| Formula | Space group | System | Method | Theoretical bandgap energy [eV] | measured |
|---|---|---|---|---|---|
| CaO | - | - | PBE0@PBE | 6.36 | band gap 6.9 eV (direct, from optical data) |
| cubic CsCdCl3 | Pm-3m | at 0.5 GPa | PBE0 | 3.54 | CsCdCl3 (P63/mmc) at ambient pressure: optical gap 4.75 eV (optical absorption) |